PBE+D4 run on Zn2SSe (R3m), neutral Zn vacancy (next to 3 S and 1 Se), 28-atom host supercell finished: computed largest eigenvalue gap in the neighborhood of the Fermi level = 1.806 eV, computed energy gap between occupied and unoccupied states = 0.000 eV
TPSS run on PbSiC2 (P-4m2) finished: computed largest eigenvalue gap in the neighborhood of the Fermi level = 1.057 eV, computed energy gap between occupied and unoccupied states = 1.057 eV
PBEsol run on low cristobalite (SiO2), neutral Si vacancy, 24-atom host supercell finished: computed largest eigenvalue gap in the neighborhood of the Fermi level = 3.817 eV, computed energy gap between occupied and unoccupied states = 0.915 eV [measured: undoped SiO2 (hexagonal, P3121): band gap 8.9 eV (direct)]
LDA run on HfSiO4 (P-6m2) finished: computed largest eigenvalue gap in the neighborhood of the Fermi level = 4.683 eV, computed energy gap between occupied and unoccupied states = 4.683 eV [measured: HfSiO4 (amorphous): band gap 6.0 eV]
PBE+rVV10L run on InScZnO4 (R3m), neutral O vacancy (next to 3 In and 1 Zn), 28-atom host supercell finished: computed largest eigenvalue gap in the neighborhood of the Fermi level = 1.368 eV, computed energy gap between occupied and unoccupied states = 1.368 eV
PBEsol run on α-B (R-3m), neutral B vacancy (7-fold site), 48-atom cell finished: computed largest eigenvalue gap in the neighborhood of the Fermi level = 0.597 eV, computed energy gap between occupied and unoccupied states = 0.000 eV [measured: undoped B (phase not stated): band gap 1.44 eV (thermal gap from intrinsic conduction, resistance versus temperature)]
PBE run on NiSi3P4 (I-42m), Al-for-Si substitution (site 1 of 2), sublattice concentration 1/12 finished: computed largest eigenvalue gap in the neighborhood of the Fermi level = 0.274 eV, computed energy gap between occupied and unoccupied states = 0.000 eV
HSE06 run on AuAlC2N4 (C2/m) finished: computed largest eigenvalue gap in the neighborhood of the Fermi level = 3.284 eV, computed energy gap between occupied and unoccupied states = 3.284 eV
PBE run on SnS2 (I-42d) finished: computed largest eigenvalue gap in the neighborhood of the Fermi level = 1.896 eV, computed energy gap between occupied and unoccupied states = 1.896 eV [measured: SnS2 (hexagonal, P-3m1): band gap 2.3 eV]
r2SCAN run on Cs2PdC2 (P-3m1) finished: computed largest eigenvalue gap in the neighborhood of the Fermi level = 1.892 eV, computed energy gap between occupied and unoccupied states = 1.892 eV
PBE0@PBE run on Ga4PAs3 (Pmm2), neutral As-on-P antisite defect, 32-atom host supercell finished: computed largest eigenvalue gap in the neighborhood of the Fermi level = 2.231 eV, computed energy gap between occupied and unoccupied states = 2.231 eV [measured: Ga4PAs3 (alloy, F-43m): band gap 1.72 eV (film, photoluminescence)]
PBE0 run on GeBiInTe4, Pb-for-Bi substitution in a sheet, in-plane εxx = εyy = +1%, 1/4 substitution (remark: doubtful: the run may have ended in a false, metastable or unconverged electronic or spin state) finished: computed largest eigenvalue gap in the neighborhood of the Fermi level = 0.719 eV, computed energy gap between occupied and unoccupied states = 0.000 eV, net spin magnetization integrated over the cell = 1 μ_B, largest local magnetic moment (spin contribution) = 0.065 μ_B
r2SCAN+D3(BJ) run on W2Mo2S5Se3 (P3m1) finished: computed largest eigenvalue gap in the neighborhood of the Fermi level = 0.752 eV, computed energy gap between occupied and unoccupied states = 0.752 eV
r2SCAN+D3(BJ) run on NaO3Cl (P-1) finished: computed largest eigenvalue gap in the neighborhood of the Fermi level = 5.586 eV, computed energy gap between occupied and unoccupied states = 5.586 eV
LDA run on MgZnGe2O6 (R3), neutral Zn self-interstitial, 40-atom host supercell finished: computed largest eigenvalue gap in the neighborhood of the Fermi level = 2.002 eV, computed energy gap between occupied and unoccupied states = 0.960 eV
LDA run on LiSr2CoN2 (P4_2/mnm), neutral Co vacancy, 24-atom host supercell (remark: doubtful: the moment doesn't fit the electron count, so bands are partly filled on this k-mesh) finished: computed largest eigenvalue gap in the neighborhood of the Fermi level = 0.394 eV, computed energy gap between occupied and unoccupied states = 0.000 eV
r2SCAN run on Bi3SbS3Te3, atomically thin sheet finished: computed largest eigenvalue gap in the neighborhood of the Fermi level = 1.027 eV, computed energy gap between occupied and unoccupied states = 1.027 eV
LDA run on In2GaAlO6 (P-6m2) finished: computed largest eigenvalue gap in the neighborhood of the Fermi level = 1.791 eV, computed energy gap between occupied and unoccupied states = 1.791 eV
r2SCAN+rVV10 run on Ge2Sb4SeTe7 (P1), neutral Se-on-Ge antisite defect (site 2 of 2), 28-atom host supercell finished: computed largest eigenvalue gap in the neighborhood of the Fermi level = 0.210 eV, computed energy gap between occupied and unoccupied states = 0.210 eV
PBE run on Li2GeO3 (Cmc2_1), N-for-O substitution (4-fold site), sublattice concentration 1/18 finished: computed largest eigenvalue gap in the neighborhood of the Fermi level = 1.884 eV, computed energy gap between occupied and unoccupied states = 0.666 eV [measured: undoped Li2GeO3 (Cmc21): optical gap 6.0 eV]
HSE06+D3(BJ) run on Mg3CdZn2O6 (P3m1), neutral Cd-on-Zn antisite defect (site 1 of 2), 36-atom host supercell finished: computed largest eigenvalue gap in the neighborhood of the Fermi level = 2.392 eV, computed energy gap between occupied and unoccupied states = 2.392 eV
PBE run on wurtzite SiC, Sb-for-Si substitution, sublattice concentration 1/18 finished: computed largest eigenvalue gap in the neighborhood of the Fermi level = 2.322 eV, computed energy gap between occupied and unoccupied states = 0.000 eV [measured: undoped SiC (2H, P63mc): band gap 3.2 eV]
LDA run on Hf2Zr3O10 (I4/mmm) finished: computed largest eigenvalue gap in the neighborhood of the Fermi level = 3.278 eV, computed energy gap between occupied and unoccupied states = 3.278 eV
HSE06 run on GaP (P3m1) finished: computed largest eigenvalue gap in the neighborhood of the Fermi level = 2.191 eV, computed energy gap between occupied and unoccupied states = 2.191 eV [measured: GaP (F-43m): band gap 2.26 eV (approximate)]
revPBE run on WMoO6 (Pc), Nb-for-W substitution, sublattice concentration 1/4 (remark: doubtful: the moment doesn't fit the electron count, so bands are partly filled on this k-mesh) finished: computed largest eigenvalue gap in the neighborhood of the Fermi level = 1.372 eV, computed energy gap between occupied and unoccupied states = 0.000 eV
HSE06 run on NbMoReS6, neutral S vacancy (next to 2 Mo and 1 Nb) in a sheet, 27-atom host supercell finished: computed largest eigenvalue gap in the neighborhood of the Fermi level = 1.428 eV, computed energy gap between occupied and unoccupied states = 1.428 eV
HSE06 run on GaAlN2 (Cm), neutral Al-on-Ga antisite (site 1 of 3), 48-atom cell finished: computed largest eigenvalue gap in the neighborhood of the Fermi level = 4.079 eV, computed energy gap between occupied and unoccupied states = 4.079 eV
HSE06 run on BN, Ge substituting for B in a sheet, 1 in 16 finished: computed largest eigenvalue gap in the neighborhood of the Fermi level = 2.689 eV, computed energy gap between occupied and unoccupied states = 2.213 eV, net spin magnetization integrated over the cell = 1 μ_B, largest local magnetic moment (spin contribution) = 0.330 μ_B
r2SCAN run on rocksalt MgSe, neutral interstitial O atom, 32-atom host supercell finished: computed largest eigenvalue gap in the neighborhood of the Fermi level = 2.465 eV, computed energy gap between occupied and unoccupied states = 2.465 eV [measured: undoped MgSe (zinc blende, F-43m): band gap 4.05 eV (300 K)]
r2SCAN+D4 run on SbSeI (Pnma) finished: computed largest eigenvalue gap in the neighborhood of the Fermi level = 1.593 eV, computed energy gap between occupied and unoccupied states = 1.593 eV [measured: optical gap 1.63 eV (optical absorption)]
r2SCANh run on BaSr2MgGe2O8 (P-3m1), F-for-O substitution (2-fold site), sublattice concentration 1/16 (remark: doubtful) finished: computed largest eigenvalue gap in the neighborhood of the Fermi level = 2.077 eV, computed energy gap between occupied and unoccupied states = 1.418 eV, net spin magnetization integrated over the cell = 1 μ_B, largest local magnetic moment (spin contribution) = 0.119 μ_B
optB88-vdW run on Zr3TiO8 (I-42m), neutral Zr self-interstitial, 24-atom host supercell finished: computed largest eigenvalue gap in the neighborhood of the Fermi level = 2.076 eV, computed energy gap between occupied and unoccupied states = 0.348 eV